Q: What does r2SCAN give for ZnTaF6 (P312)?
A: The density is 5.867 g/cm³, the mean distance to the nearest neighbour is 1.989 Å, the lattice constant a is 4.950 Å, the lattice constant c is 4.806 Å and the mean distance from the Ta site to its 6 nearest neighbours is 1.983 Å.

Task: estimate the mBEEF result for ClF$_{3}$PdRb$_{2}$ (Amm2) (remark: doubtful).
Answer: hole mass (harmonic mean over directions) 2.498 m_e

Task: estimate the LDA result for Al$_{3}$MoSc$_{2}$ (R-3m).
Answer: density of states within about 0.4 eV of the Fermi level 0.728 states/eV per atom

Task: estimate the Stillinger-Weber (force field) result for Hg$_{5}$S$_{2}$Te$_{4}$Zn (P3m1).
Answer: lowest optical phonon at the zone centre (negative if imaginary) 20.09 cm⁻¹

Q: What does PBEsol give for Ag$_{2}$CdGeS$_{2}$Se$_{2}$ (Fmm2)?
A: The lowest optical phonon at the zone centre (negative if imaginary) is 27.73 cm⁻¹, the mean lattice thermal conductivity at 300 K is 0.701 W/(m K) and the mean lattice thermal conductivity at 300 K with a single isotope of each element is 0.705 W/(m K).

Q: What does HSE06 give for AuLaO$_{2}$ (R-3m) (+1.5% biaxial strain in the (0001) plane, other dimensions held) (remark: without LO-TO splitting)?
A: The highest zone-center phonon is 625 cm⁻¹.

Q: What does HSE06 give for HfS (I41md)?
A: The volume is 17.0 Å³ per atom.

Measurements on SZn (cubic, F-43m) find a thermal conductivity of 27 W/(m K) (single crystal, undoped) and a thermal conductivity of 0.27 W/(cm K) (300 K). Measurements on SZn (wurtzite, P63mc) find a thermal conductivity of 27 W/(m K) (in the basal plane).
Task: estimate the r2SCAN result for wurtzite SZn.
Answer: mean lattice thermal conductivity at 300 K 37.86 W/(m K), lattice thermal conductivity across the c axis at 300 K 37.98 W/(m K), lattice thermal conductivity along the c axis at 300 K 37.62 W/(m K) and mean lattice thermal conductivity at 300 K with a single isotope of each element 41.97 W/(m K)

Q: What does r2SCAN+D3(BJ) give for β-O$_{5}$V$_{2}$ (-1.2% uniaxial strain along [100])?
A: The lowest optical phonon at the zone centre (negative if imaginary) is 102.9 cm⁻¹.

Task: estimate the HISS+SOC result for As$_{2}$AuGe (C2/m) (at 10 GPa).
Answer: calculated band gap 0.00 eV

Task: estimate the rMS-RPBEl result for CaMg$_{2}$Zn$_{3}$ (P4/mmm).
Answer: volume 20.1 Å³ per atom

As measured, Bi2CeLi3 (P-3m1) has a volume of 23.63 Å³/atom (200 K, diffraction).
Task: estimate the PBEsol result for Bi$_{2}$CeLi$_{3}$ (P-3m1).
Answer: volume 23.0 Å³ per atom

Q: What does optPBE-vdW give for Na5CuSbAs (R3m)?
A: The volume is 25.1 Å³ per atom.

Task: estimate the HSE06 result for AlGa$_{4}$P$_{3}$Sb$_{2}$ (R3m).
Answer: volume 23.6 Å³ per atom

Task: estimate the PET-OMat-S (machine-learned potential) result for Al$_{2}$AuNiTi$_{2}$ (P-6m2).
Answer: elastic constant C44 38.38 GPa, Poisson's ratio (Hill average) 0.326, longitudinal speed of sound in a polycrystal 5.179 km/s, transverse speed of sound in a polycrystal 2.633 km/s and elastic Debye temperature 354.0 K

Task: estimate the r2SCAN result for O$_{2}$Sc$_{6}$TaV (Fm-3m) (remark: without LO-TO splitting).
Answer: highest zone-center phonon 394 cm⁻¹

Task: estimate the WC result for Al$_{4}$As$_{3}$BN$_{2}$ (I-4m2) (remark: doubtful: it includes the strain energy of another functional's geometry).
Answer: formation energy -0.54 eV per atom

Q: What does PBEsol give for Ga2NAs (Pmc21)?
A: The volume is 16.3 Å³ per atom.

Q: What does r2SCAN give for CaO$_{6}$SiTe (P-6c2) (+4.5% uniaxial strain along [0001], other dimensions held)?
A: The energy relative to the unstrained cell is 11.57 meV/atom and the uniaxial stress, positive in tension is 6.629 GPa.

In experiments on unstrained GeO2 (P3121), the volume is 13.54 Å³/atom (298 K, diffraction).
Task: estimate the MACE-MPA-0+D3(BJ) (machine-learned potential) result for alpha-quartz GeO$_{2}$ (P3$_{1}$21) (-1.6% uniaxial strain along [1-100]).
Answer: volume 13.7 Å³ per atom

Task: estimate the optB88-vdW result for NbTiGe2 (P2/m).
Answer: formation energy -0.33 eV per atom

Task: estimate the r2SCAN result for NbRh2Hg (I4/mmm) (+1% biaxial strain in the (001) plane).
Answer: density of states within about 0.2 eV of the Fermi level 0.407 states/eV per atom, mean Fermi velocity 5.581 10⁵ m/s, energy relative to the unstrained cell 2.097 meV/atom and mean in-plane stress, positive in tension 2.113 GPa

Task: estimate the PBEsol result for Cl$_{2}$I$_{4}$K$_{2}$Zr (C2/m).
Answer: volume 35.9 Å³ per atom

Q: What does rVV10 give for TiSnS2Se2 (P-3m1)?
A: The lowest optical phonon at the zone centre (negative if imaginary) is -64.13 cm⁻¹.

Q: What does r2SCAN+SOC give for LuSiS (P4/nmm)?
A: The volume is 18.8 Å³ per atom.

Task: estimate the r2SCAN result for AlCuNi (Cmcm).
Answer: lowest optical phonon at the zone centre (negative if imaginary) 82.63 cm⁻¹

Task: estimate the optB88-vdW result for CGe$_{4}$Si$_{3}$ (Pm) (-3.6% biaxial strain in the (100) plane).
Answer: calculated band gap 0.00 eV

In the lab, AgInS2 (I-42d) shows a band gap of 1.9 eV (chalcopyrite, 298 K, low-temperature form).
Q: What does HSE06 give for chalcopyrite AgInS2 (I-42d)?
A: The calculated band gap is 1.55 eV.

Experimentally, unstrained GeN2Zn (Pna21) has a volume of 11.40 Å³/atom (diffraction).
Task: estimate the PBEsol result for GeN$_{2}$Zn (I-42d) (-0.5% biaxial strain in the (001) plane).
Answer: volume 11.2 Å³ per atom

Task: estimate the rVV10 result for Hg$_{7}$Sn (Fm-3m).
Answer: density of states within about 0.2 eV of the Fermi level 0.335 states/eV per atom

As measured, unstrained CdS (F-43m) has a volume of 24.81 Å³/atom (diffraction).
Q: What does SCAN+rVV10 give for rock-salt CdS (+1% biaxial strain in the (001) plane)?
A: The volume is 20.4 Å³ per atom.

Q: What does revTPSS give for GaNaO$_{4}$Sn (I-4)?
A: The electron effective mass is 0.40 electron masses.